LiSbSe2 in #166 by PBEsol => bulk elastic modulus 43 GPa
Ca2SrBaO2Se2 in #156 by r²SCAN+D3(BJ) => min. optical phonon freq. at Γ (imag. as negative) 52.16 cm⁻¹, mean electronic dielectric constant ε_∞ 3.900, polarization-averaged long-wavelength refractive index 1.975, n_e − n_o -0.011
AuNiTi2 in #99, (100) biaxial strain, ε_∥ = +2.4%, ε_⊥ = 0 by HSEsol => D(E) averaged from about 0.2 eV below to about 0.2 eV above E_F 0.492 states/eV per atom, Fermi-surface average of v_F 4.213 10⁵ m/s, strain energy E_s 18.80 meV/atom, mean in-plane stress σ_∥ (positive = tensile) 8.088 GPa
Sr2PdH4 in I4/mmm by HSE06 => calculated band-gap energy 1.3 eV
Cs2N3Br in #127 by PET-OMat-S (machine-learned potential) => heat of formation -0.8 eV atom⁻¹
ordered In0.5Al0.5Sb in #160, (0001) biaxial strain, ε_∥ = +1.5%, ε_⊥ = 0 by PBEsol => strain energy E_s 4.475 meV/atom, mean in-plane stress σ_∥ (positive = tensile) 1.637 GPa
Sr4Sb2O in #107 by SevenNet-0+D3(BJ) (machine-learned potential) (remark: doubtful) => C44 13.44 GPa, Poisson's ratio (Voigt–Reuss–Hill average) 0.310, longitudinal sound velocity v_l (polycrystalline) 3.838 km/s, shear sound speed (polycrystalline) 2.015 km/s, Debye temperature from elastic constants 216.7 K
MgCa2O3 in #164 by LDA => Debye temperature from elastic constants 725.0 K
PbZrO3 in P21/m, at 12 GPa by PBEsol => V/N 13 Å^3/atom; vs experiment: PbZrO3 (Pbam) at ambient pressure: volume 14.27 Å³/atom (100 K, diffraction)
BiSbNb2O8 in #2 by N12 (remark: doubtful) => directionally averaged hole effective mass (harmonic mean) 2.043 m_e
NbMo2SiC4 in P3m1 by SevenNet-l3i5 (machine-learned potential) (remark: doubtful: it relaxed to a cell whose proportions differ from the given one's by over 8%; without LO-TO splitting) => top zone-centre optical mode 825 cm⁻¹
Sc2SiGeS6 in R3 by rev-vdW-DF2 => calculated band-gap energy 1.2 eV
Mg2SSe in P-4m2, +2.4% uniaxial strain along [001], other dimensions held by vdW-DF2 => calculated minimum direct band gap 2.597 eV
Cu2PbSrO2S2 in #156 by optB88-vdW => V/N 19 Å^3/atom
Ga2Na2S3Se in #160 by LDA => D(E) averaged from about 0.2 eV below to about 0.2 eV above E_F 0.676 states/eV per atom
Ru3WC4 in #160 by PBEsol => D(E) averaged from about 0.2 eV below to about 0.2 eV above E_F 0.452 states/eV per atom, arithmetic mean of the Voigt and Reuss shear moduli 45.53 GPa, E_Hill 128.2 GPa, Poisson's ratio (Voigt–Reuss–Hill average) 0.408, longitudinal sound velocity v_l (polycrystalline) 5.450 km/s, shear sound speed (polycrystalline) 2.151 km/s
Au2Mn in #71 by r2SCAN => magnetic moment per atom 1.4 μB per atom; vs experiment: Au2Mn (tetragonal, I4/mmm): saturation moment per atom 1.16 μB (in a saturating field, field-induced ferromagnetic state, extrapolated to infinite field and 0 K, magnetization)
MgNb2O2F8 in C2/m by HSE06+D3(BJ) => heat of formation -3.2 eV atom⁻¹
ordered LaGa0.5Al0.5 in #160 by rVV10 => min. optical phonon freq. at Γ (imag. as negative) 91.51 cm⁻¹
Nb3CrC4 in Pm-3m, +2% biaxial strain in the (001) plane by r2SCAN => D(E) averaged from about 0.2 eV below to about 0.2 eV above E_F 0.316 states/eV per atom, electron spin polarization in an energy window around E_F 1.68 %, maximum local spin moment 2.418 μ_B, strain energy E_s 18.24 meV/atom, mean in-plane stress σ_∥ (positive = tensile) 12.80 GPa
t-Se by rev-vdW-DF2 => calculated band-gap energy 0.5 eV; vs experiment: band gap 1.8 eV (0 K)
Na4Fr4Te3Se in #107 by PBEsol => longitudinal sound velocity v_l (polycrystalline) 2.290 km/s, shear sound speed (polycrystalline) 1.234 km/s, Debye temperature from elastic constants 121.4 K
Cs4Ca2MgZnAs4 in I-42m by HISS => shear sound speed (polycrystalline) 1.782 km/s, Debye temperature from elastic constants 183.4 K
RuSn2 in I4/mcm, +1% biaxial strain in the (110) plane by r2SCAN (remark: without LO-TO splitting) => top zone-centre optical mode 221 cm⁻¹
ordered Mg0.2Hg0.8Te in #160 by r2SCAN => heat of formation -0.4 eV atom⁻¹
HgPbSnO2Cl2 in #8 by r2SCAN => heat of formation -1.1 eV atom⁻¹
Ca2SiTe4 in #121 by r2SCAN => V/N 42 Å^3/atom
GaCoIr2 in #123 by PBEsol (remark: not the ground state) => min. optical phonon freq. at Γ (imag. as negative) 16.12 cm⁻¹
ScAlN2 in I41/amd, -0.75% biaxial strain in the (001) plane by PBEsol => V/N 10 Å^3/atom
Mg2B in #164 by SevenNet-0 (machine-learned potential) => C44 10.82 GPa, Poisson's ratio (Voigt–Reuss–Hill average) 0.361, longitudinal sound velocity v_l (polycrystalline) 7.540 km/s, shear sound speed (polycrystalline) 3.512 km/s, Debye temperature from elastic constants 464.1 K
Mg3LiTlO4 in #8 by LDA => calculated band-gap energy 2.8 eV
27R-SiC in R3m, +3% uniaxial strain along [1-100] by SOGGA => V/N 11 Å^3/atom; vs experiment: unstrained SiC (27-layer polytype, R3m): volume 10.34 Å³/atom (diffraction)